{"formula": "TlVTe3", "sg": "C2221", "xc": "DFT (r2SCAN)", "formation energy per atom [eV/atom]": -0.30}
{"formula": "Ti4AgInN2", "sg": "P-6m2", "xc": "hybrid DFT (HSE06)", "remark": "doubtful: it includes the strain energy of another functional's geometry", "formation energy per atom [eV/atom]": -1.07}
{"formula": "MgTe", "sg": "Fm-3m", "xc": "RPA@r2SCAN", "formation energy per atom [eV/atom]": -1.06, "experiment": "MgTe (P63mc): formation enthalpy = -208 kJ/mol, or -1.08 eV/atom (powder, tabulated experimental enthalpy)"}
{"formula": "NbZn", "sg": "P21/m", "case": "on the lattice of MoZn", "xc": "DFT (PBEsol)", "remark": "doubtful", "average electron speed at the Fermi level [10⁵ m/s]": 3.754}
{"formula": "KCdCl2Br", "sg": "P4/mmm", "xc": "DFT (r2SCAN)", "cell volume per atom [A^3/atom]": 29.6}
{"formula": "Tl2BaPtO4", "sg": "I-4m2", "xc": "OFR2", "theoretical energy band gap [eV]": 0.00}
{"formula": "CsMgInBr2Cl4", "sg": "C2", "xc": "DFT (PBEsol)", "remark": "doubtful", "reciprocal of the direction-averaged inverse hole effective mass [m₀]": 3.750}
{"formula": "ZnGeN2", "sg": "R3m", "xc": "rev-vdW-DF2", "remark": "without LO-TO splitting", "highest-frequency Γ mode without LO–TO splitting [cm-1]": 760, "experiment": "ZnGeN2 (Pna21): highest zone-centre phonon = 785.9 cm⁻¹ (single crystal, polarized micro-Raman)"}